Ge3Si7O20 in I-4 | DFT-r2SCAN | cell volume per atom: 15.0 Å³ per atom
KTl2AlF6 in Fm-3m, No. 225 | DFT-PBE | cell volume per atom: 17.2 Å³ per atom
CaNb2B6 in P6/mmm, No. 191 | DFT-PBE | cell volume per atom: 10.1 Å³ per atom
cobalt tetrafluoride in C2/c, No. 15 | r²SCAN+U | cell volume per atom: 11.5 Å³ per atom
Cr3O5 in C2/m | r²SCAN+U | cell volume per atom: 10.7 Å³ per atom
lithium orthothiostannate in C2/c, No. 15 | DFT-r2SCAN | cell volume per atom: 19.2 Å³ per atom
Fe5HfS8 in R-3m | DFT-r2SCAN | cell volume per atom: 18.3 Å³ per atom
Ba2AuAs in Fm-3m, No. 225 | DFT-PBE | cell volume per atom: 32.2 Å³ per atom
Ag2PtBr5 in P-1, No. 2 | r²SCAN+rVV10 | cell volume per atom: 26.2 Å³ per atom
LiAuCl2 in R-3m, No. 166 | HSE06+D3 | cell volume per atom: 20.3 Å³ per atom
Ta3Cl7 in Cmce, No. 64 | DFT-r2SCAN | cell volume per atom: 23.6 Å³ per atom
WRu8Pt in Amm2, No. 38 | DFT-r2SCAN | cell volume per atom: 13.9 Å³ per atom
aluminum oxyfluoride in P21/c, No. 14 | HSE06+D3 | cell volume per atom: 10.4 Å³ per atom
LiNi4CuSi2 in P4/mmm | DFT-r2SCAN | cell volume per atom: 10.5 Å³ per atom
Ni4Be4P in P63/mmc, No. 194 | DFT-r2SCAN | cell volume per atom: 9.5 Å³ per atom
ordered Rb0.5K0.5PdF3 in Pmma, No. 51 | DFT-r2SCAN | cell volume per atom: 15.7 Å³ per atom
NaTi6Cl16 in P-3m1 | r²SCAN+rVV10 | cell volume per atom: 22.2 Å³ per atom
TlCo2F6 in Imma | r²SCAN+U | cell volume per atom: 15.1 Å³ per atom
Yb3(PO4)2 in R-3m | r²SCANh | cell volume per atom: 11.6 Å³ per atom
SrEuNb2O6 in Cmmm, No. 65 | DFT-r2SCAN | cell volume per atom: 13.0 Å³ per atom
CsMn3O6 in Cm, No. 8 | r²SCAN+U | cell volume per atom: 15.7 Å³ per atom
K2MgH4 in I4/mmm, No. 139 | DFT-r2SCAN | cell volume per atom: 15.5 Å³ per atom; vs measured: volume 15.82 Å³/atom (diffraction)
elpasolite-type Cs2KAgF6 | DFT-PBE | cell volume per atom: 20.8 Å³ per atom; vs measured: volume 19.31 Å³/atom (diffraction)
thallium perrhenate in C2/m, No. 12 | r²SCAN+rVV10 | cell volume per atom: 17.1 Å³ per atom; vs measured: TlReO4 (P21/c): volume 18.22 Å³/atom (diffraction)